First-principles data

At the r²SCAN level, Ag2CuIn [I4/mmm] shows a near-Fermi-level density of states (DOS, window half-width ≈ 0.2 eV) of 0.291 states/eV per atom, a free-carrier plasma energy averaged over all directions of 8.699 eV, a basal-plane Drude plasma energy ħω_p of 8.727 eV, a c-axis Drude plasma frequency of 8.644 eV, a direction-averaged ρλ of 8.786 10⁻¹⁶ Ω m² and a basal-plane ρλ of 8.667 10⁻¹⁶ Ω m². According to rVV10, PbBr3 [C2/m] (+2.25% shear strain between [100] and [010]) has a strain energy of 0.568 meV/atom and a σ_shear of 0.236 GPa. At the r²SCAN level, RbCrS2 [R3m] (-2% (10-10) biaxial strain) (remark: without LO-TO splitting) shows a top zone-centre optical mode of 339 1/cm. According to HSE, InGa2AlAs4 [Pmm2] (-0.8% (001) biaxial strain) has a frequency of the lowest Γ-point optical mode (negative values denote imaginary frequencies) of 57.30 1/cm. According to GGA-PBEsol, Ca3GeO5 [P-43m] has a compression modulus of 103 GPa. According to BLYP, LuAlSi2O7 [C2] has a cell volume per atom of 11.5 Å³/atom. At the r²SCAN level, PtPd [I41/amd] shows a near-Fermi-level density of states (DOS, window half-width ≈ 0.2 eV) of 1.868 states/eV per atom, an average band velocity magnitude at E_F of 2.833 10⁵ m/s, a free-carrier plasma energy averaged over all directions of 6.296 eV, a basal-plane Drude plasma energy ħω_p of 6.656 eV, a c-axis Drude plasma frequency of 5.505 eV and a direction-averaged ρλ of 4.996 10⁻¹⁶ Ω m². According to HSE, SrTe [P63/mmc] has a calculated lowest direct bandgap of 2.907 eV. When SrTe (Fm-3m) is measured, the smallest direct gap is 3.6 eV (optical spectroscopy). At the GGA-PBEsol level, Zr3Co6AlIn2 [Immm] shows a cell volume per atom of 14.4 Å³/atom. According to r²SCAN, Y6ZnAg [I4/mmm] has a calculated density of 5.136 g cm⁻³, a mean NN distance of 3.228 Å, an a-axis lattice constant of 5.061 Å, a lattice parameter c of 17.84 Å, a mean separation ⟨d⟩ between zinc and its 8 closest neighbors of 3.111 Å and a mean separation ⟨d⟩ between silver and its 8 closest neighbors of 3.111 Å. At the HISS level, SnPt2Se6 [R-3] shows a calculated bandgap energy of 1.11 eV. According to vdW-DF3-opt2, Mg2Si [Fm-3m] (+1% axial strain in the [111] direction) has a calculated lowest direct bandgap of 1.804 eV. When unstrained Mg2Si (fluorite, Fm-3m) is measured, the smallest direct gap is 2.1 eV (Γ15 to Γ1 transition, from optical spectra).